Calculated properties

* WMoS2Se2 (P3m1), -4.5% equibiaxial strain in (0001): GFN1-xTB (tight binding) (remark: doubtful: it relaxed to a cell whose proportions differ from the given one's by over 8%) calculated smallest direct gap 1.658 eV; vs experiment: WMoS2Se2 (alloy, P63/mmc): optical gap = 1.74 eV (nanostructure, UV-Vis absorbance)
* Na2Bi2S3Se (Imm2), +1.6% uniaxial deformation along [001]: PBE (remark: doubtful: the k-points may have missed a band edge, or a crossing of bands) calculated smallest direct gap 0.938 eV
* Ag2In2SSe3 (C2): PW91 (remark: doubtful: the gap is so narrow that the bands may be crossed or inverted) calculated smallest direct gap 0.071 eV
* Ga4AlSb5 (I-4): LAK calculated smallest direct gap 1.028 eV; vs experiment: Al0.2Ga0.8Sb (alloy, F-43m): band gap = 0.94 eV (300 K, cast ingot, p-type 8.6e17 to 2.8e18 cm-3, optical)
* La2YLuO6 (Pm): PBE0@PBE calculated smallest direct gap 6.802 eV
* NaAgClI (P4/mmm): PBEsol (remark: doubtful: the gap is so narrow that the bands may be crossed or inverted) calculated smallest direct gap 2.769 eV
* hexagonal CrSi2, at 3 GPa: HSE06 calculated smallest direct gap 1.489 eV; vs experiment: CrSi2 (P6222) at ambient pressure: smallest direct gap = 0.67 eV (optical absorption)
* Bi2O2S (I4/mmm): HSE06+D3(BJ) calculated smallest direct gap 2.325 eV
* BaAl2ZrO6 (P4/mmm), at 5 GPa: HSE06@PBE calculated smallest direct gap 4.098 eV
* WMoSe4 (P-6m2), -2.25% [0001] uniaxial strain, lateral dimensions fixed: GW (G0W0 from PBE) calculated smallest direct gap 1.749 eV; vs experiment: unstrained WMoSe4 (alloy, P63/mmc): smallest direct gap = 1.56 eV (optical absorption at room temperature)
* MgCdIn4O8 (F-43m): HSE06@PBE calculated smallest direct gap 2.983 eV
* YInGa2O6 (P-3m1): PBE calculated smallest direct gap 2.290 eV